DFT results

Compound  Symmetry  Case  Theory  Result  observed
TlAgAl₂Si₂O₈  #146  temperature: 300  r²SCAN  κph ∥ c (300 K, BTE, r2SCAN) 1.10 W/mK  -
CuZn2GaS4  I-4  temperature: 300  r2SCAN+rVV10  κph ∥ c (300 K, BTE, r2SCAN) 17.22 W/mK  -
CaHfNi₂BiSb  #115  temperature: 300  r²SCAN  κph ∥ c (300 K, BTE, r2SCAN) 6.08 W/mK  -
BiCuS₂  #62  temperature: 300  r2SCAN+rVV10  κph ∥ c (300 K, BTE, r2SCAN) 1.83 W/mK  thermal conductivity = 0.5 W/(m K) (300 K)
HgGa₂SiAs₄  #121  temperature: 300, grain: 50  r2SCAN+rVV10  κph ∥ c (300 K, BTE, r2SCAN) 6.43 W/mK; κL/κL,bulk for 50 nm grains at 300 K (r2SCAN+vdW) 41 %  -
MgZrN₂  #156  temperature: 300  r²SCAN  κph ∥ c (300 K, BTE, r2SCAN) 17.22 W/mK  -
KIn₂PTe₂  #115  temperature: 300  r2SCAN+rVV10  κph ∥ c (300 K, BTE, r2SCAN) 1.08 W/mK  -
lutetium oxide (Lu₂O₃)  #167  temperature: 300  r²SCAN  κph ∥ c (300 K, BTE, r2SCAN) 15.25 W/mK  Lu2O3 (cubic, Ia-3): thermal conductivity = 12.5 W/(m K)
Cu₂GaAlSe₄  #82  temperature: 300  r²SCAN  κph ∥ c (300 K, BTE, r2SCAN) 7.06 W/mK  -
La₂Be₂SiO₇  #113  temperature: 300  r²SCAN  κph ∥ c (300 K, BTE, r2SCAN) 8.01 W/mK  -
TlHg₃Cd₃GeSb₃Se₁₂  #146  temperature: 300  r2SCAN+rVV10  κph ∥ c (300 K, BTE, r2SCAN) 0.26 W/mK  -
indium(III) selenide (In₂Se₃)  #160  temperature: 300  r2SCAN+rVV10  κph ∥ c (300 K, BTE, r2SCAN) 0.95 W/mK  In2Se3 (α1, hexagonal): thermal conductivity = 1.05 W/(m K) (300 K, lattice part)
Zn₃BeS₄  #31  temperature: 300  r²SCAN  κph ∥ c (300 K, BTE, r2SCAN) 17.39 W/mK; lattice thermal conductivity enhancement on isotopic purification at 300 K (r2SCAN) 5.3 %  -
MgAl₂SiN₄  #31  temperature: 300, grain: 20  r²SCAN  κph ∥ c (300 K, BTE, r2SCAN) 105.72 W/mK  -
ZnThN₂  #194  temperature: 300  r²SCAN  κph ∥ c (300 K, BTE, r2SCAN) 20.89 W/mK  -
SnGe₂O₆  #162  temperature: 300  r²SCAN  κph ∥ c (300 K, BTE, r2SCAN) 31.65 W/mK; lattice thermal conductivity enhancement on isotopic purification at 300 K (r2SCAN) 4.1 %  -
PtSnS₄  #164  temperature: 300  r2SCAN+rVV10  κph ∥ c (300 K, BTE, r2SCAN) 1.38 W/mK  -
zinc-blende LiF  F-43m  temperature: 300, grain: 20  r2SCAN+rVV10  κph ∥ c (300 K, BTE, r2SCAN) 36.45 W/mK  LiF (cubic, Fm-3m): thermal conductivity = 11.3 W/(m K)
ordered Ge₀.₇₅Si₀.₂₅O₂  #12  temperature: 300  r²SCAN  κph ∥ c (300 K, BTE, r2SCAN) 30.86 W/mK  -
MgCdCl4  P2/m  temperature: 300  r2SCAN+rVV10  κph ∥ c (300 K, BTE, r2SCAN) 1.23 W/mK  -
Cs₃SrSiS₄Br  #14  temperature: 300  r²SCAN  κph ∥ c (300 K, BTE, r2SCAN) 0.26 W/mK  -
ScSbO₄  #65  temperature: 300  r²SCAN  κph ∥ c (300 K, BTE, r2SCAN) 51.16 W/mK  -
NaCoGeO4  P21/m  temperature: 300  r²SCAN  κph ∥ c (300 K, BTE, r2SCAN) 4.15 W/mK  -
Al₂SbTe  #164  temperature: 300  r2SCAN+rVV10  κph ∥ c (300 K, BTE, r2SCAN) 1.82 W/mK  -
ZnBe₂Te₃  #119  temperature: 300  r2SCAN+rVV10  κph ∥ c (300 K, BTE, r2SCAN) 15.20 W/mK  -
PdPtS₂  #84  temperature: 300  r²SCAN  κph ∥ c (300 K, BTE, r2SCAN) 24.05 W/mK  -
ZnGe(BO₃)₂  #148  temperature: 300, grain: 20  r²SCAN  κph ∥ c (300 K, BTE, r2SCAN) 8.77 W/mK  -
tristrontium tungstate (Sr₃WO₆)  #167  temperature: 300  r²SCAN  κph ∥ c (300 K, BTE, r2SCAN) 3.85 W/mK  -
ZnBeS₂  #115  temperature: 300  r²SCAN  κph ∥ c (300 K, BTE, r2SCAN) 20.80 W/mK  -
sulvanite-type copper vanadium telluride  #215  temperature: 300  r²SCAN  κph ∥ c (300 K, BTE, r2SCAN) 6.43 W/mK  -
CsNaSn2Sb2  P3m1  temperature: 300  r2SCAN+rVV10  κph ∥ c (300 K, BTE, r2SCAN) 0.66 W/mK  -
CsNa₃Ga₄Sb₁₆  #6  temperature: 300  r2SCAN+rVV10  κph ∥ c (300 K, BTE, r2SCAN) 0.29 W/mK  -